AM05 run on L21 Ru2HfSn finished: calculated band gap E_g = 0.00 eV
revPBE run on rutile iridium oxide finished: heat of formation = -0.63 eV atom⁻¹ [experiment: formation enthalpy -57.7 kcal/mol (TiO2 type, 298 K)]
LDA run on alpha-nickel(II) sulfide finished: heat of formation = -0.43 eV atom⁻¹ [experiment: formation enthalpy -92.8 kJ/mol (NiAs type, 298 K)]
PBE run on nickel subsulfide (R32, #155) finished: magnetic moment = 0.00 Bohr magnetons per atom
vdW-DF3-opt2 run on Cr3Si-type trimolybdenum silicide finished: K_0 = 258 GPa
optB88-vdW run on spinel manganese ferrite (Fd-3m, #227) finished: mean atomic volume = 10.7 Å³ per atom [experiment: volume 10.96 Å³/atom (diffraction)]
B3LYP run on AlB2-type NbB2 (P6/mmm) finished: a = 3.104 Å, lattice parameter c = 3.362 Å [experiment: a = 3.11, c = 3.268 Å (powder, 300 K, X-ray diffraction)]
r2SCAN+D3 run on CsYZnSe3 (Cmcm, #63) finished: calculated band gap E_g = 2.59 eV [experiment: band gap 2.41 eV ((010) face, optical)]
r2SCAN+D4 run on zinc phosphorus trisulfide (C2/m, #12) finished: mean atomic volume = 19.9 Å³ per atom
G0W0@PBE run on Nd3Ga3Ge2O10S3 (P-62c, #190), at the r2SCAN geometry (remark: 4f levels left out) finished: calculated band gap E_g = 5.00 eV
r2SCAN run on ScPd (Pm-3m) finished: heat of formation = -0.91 eV atom⁻¹ [experiment: formation enthalpy -179 kJ/mol]
r2SCAN run on GaV4S8 (F-43m) finished: mean atomic volume = 17.6 Å³ per atom [experiment: volume 17.34 Å³/atom (diffraction)]